First-principles data

formula & symmetry & case & measured & functional & remark & calculated band gap [eV] \\
\hline
Ti3Ru3IrRh2Al3 & Imm2 & - & - & optB88-vdW & - & 0.00 \\
KNbS2 & P63/mmc & - & - & LDA & - & 0.71 \\
PS & #15 & at 4 GPa & - & DD-RSH-CAM & - & 2.51 \\
Cd3MgS4 & #12 & - & - & r2SCAN & - & 1.07 \\
ZnGa2Se4 (zinc gallium selenide) & #111 & on the lattice of ZnIn2Se4 & unstrained ZnGa2Se4 (phase not stated): band gap 2.2 eV (298 K, approximate; structure uncertain) & TASK & - & 1.79 \\
GaAl3N4 & P-43m & at 10 GPa & Al0.75Ga0.25N (alloy, wurtzite, P63mc): band gap 5.25 eV (film, 300 K, deep-UV photoluminescence) & DD-RSH-CAM & - & 5.50 \\
SbAlB2P4 & #6 & on the lattice of GaAlB2P4 & - & HSE12s & - & 0.00 \\
AgRbBr2 & #166 & on the lattice of RbKBr2 & - & HSE06 & - & 3.38 \\
MoSe3 (molybdenum triselenide) & #182 & - & - & PBEsol+DMFT & - & 0.00 \\
Ti2LaKO6 & #44 & on the lattice of KLaSn2O6 & - & BEEF-vdW & - & 2.43 \\
AtCl3 & Cmc21 & +5.4% shear strain between [100] and [001] & - & HSE06+D3 & doubtful: it relaxed to a cell whose proportions differ from the given one's by over 8% & 2.50 \\
Al8P7As & #216 & on the lattice of Ga8P7As & - & HSE06 & - & 2.10 \\
Cs2ZnH4 & I4/mmm & - & - & r2SCAN+SOC & - & 1.98 \\
AgNb2 & #140 & - & - & BEEF-vdW & - & 0.00 \\
Ti6AlSb2 & P-62m & on the lattice of Ti6SnSb2 & - & HSE06 & - & 0.00 \\
Al2TiMg5 & #21 & - & - & HSE06 & - & 0.00 \\